Computed values

Crystal  Space group  Case  Method  Remark  Result  measured
Cd6S3SeTe2  P3m1  under uniaxial strain of +0.75% in the [11-20] direction  DFT-PBEsol  -  average Poisson strain -0.294 %  -
fluorite-type SiO2  -  -  DFT-PBEsol  doubtful: it includes the strain energy of another functional's geometry  ΔE relative to C2221 1116 meV per atom  -
rock-salt LiCl  Fm-3m  (001) in-plane biaxial strain of -2%  DFT-PBEsol  -  volume 15.8 Å³ per atom  unstrained LiCl (Fm-3m): volume 17.00 Å³/atom (diffraction)
In5P2As3  Cm  -  PET-OMat-S (machine-learned potential)  without LO-TO splitting  ω_max(Γ) 301 cm-1  -